Computed values

In the lab, AlSb (F-43m) shows a band gap of 1.6 eV (300 K). GGA-PBEsol gives AlSb a calculated band gap of 1.11 eV. r2SCAN+rVV10 gives CoZrSi<sub>2</sub> [Pmn2<sub>1</sub>] (remark: doubtful: it includes the strain energy of another functional's geometry) an enthalpy of formation of -0.63 eV atom⁻¹. In experiments on MgGeO3 (R-3) at ambient pressure, the volume is 9.67 Å³/atom (diffraction). revPBE+D3(BJ) predicts that ilmenite-type MgGeO3 [R-3] (at 6 GPa) has an atomic volume of 9.6 A^3/atom. SevenNet-0 (machine-learned potential) predicts that Ag<sub>3</sub>Zn<sub>3</sub>AlSn [Pm] has a modulus of rigidity (Hill average) of 10.96 GPa, an isotropic Young's modulus in the Voigt–Reuss–Hill (VRH) scheme of 31.15 GPa, a Voigt-Reuss-Hill Poisson ratio ν<sub>VRH</sub> of 0.421, a longitudinal wave velocity of the polycrystalline aggregate of 3.260 km s⁻¹, a S-wave velocity of the polycrystalline material of 1.203 km s⁻¹ and a θ<sub>D</sub> from the mean sound velocity of 154.5 K.